Computed values

AlSc3O6 [R3] (+1.5% uniaxial strain along [0001]) was studied in GGA-PBE, where its energy relative to the unstrained structure equals 1.543 meV/atom and its longitudinal stress in uniaxial tension (+) or compression (−) equals 3.159 GPa.
NiCuAl2 [P4/mmm] was studied in PET-OMat-S (machine-learned potential), where its incompressibility equals 137 GPa.
Within PET-MAD-S 1.6 (machine-learned potential), NaHg3 [Pm-3m] is found to have a volume per atom of 25 A^3/atom.
Within GGA-PBE, magnetite (Fe3O4) [Fd-3m] is found to have a volume per atom of 11 A^3/atom. Experiment gives Fe3O4 (Fd-3m) a volume of 10.56 Å³/atom (diffraction).
Hf2CSi [Pmm2] was studied in PET-MAD-S 1.6 (machine-learned potential), where its frequency of the lowest Γ-point optical mode (negative values denote imaginary frequencies) equals 10.17 cm-1.
Within GGA-PBEsol, Ba2ZrTiO6 [Fm-3m] is found to have a m_e* of 0.59 m₀.
Within optB88-vdW, PbZnS2 [P-6m2] is found to have an orientationally averaged effective hole mass (harmonic average) of 1.510 m₀.
Within GGA-PBEsol, K2CuAs [Cmcm] (at p = 1.5 GPa) is found to have a volume per atom of 26 A^3/atom.
Within PET-OMat-S (machine-learned potential), Al4P2AsSb [Pmm2] (-3% (010) biaxial strain) (remark: without LO-TO splitting) is found to have a highest optical phonon frequency at Γ of 419 cm-1.
HfNbC2 [P4/mmm] (-0.8% (100) biaxial strain) was studied in WC, where its calculated VBM–CBM gap equals 0.0 eV.
Within GGA-PBEsol, InNa3S2 [Pmmm] is found to have a volume per atom of 27 A^3/atom.
cubic PbTiO3 was studied in GGA-PBE, where its E_form equals -2.3 eV/atom. In experiments on PbTiO3 (P4mm), the formation enthalpy is -1191 kJ/mol (single crystal, 298 K, Knudsen effusion mass spectrometry with DSC heat capacities).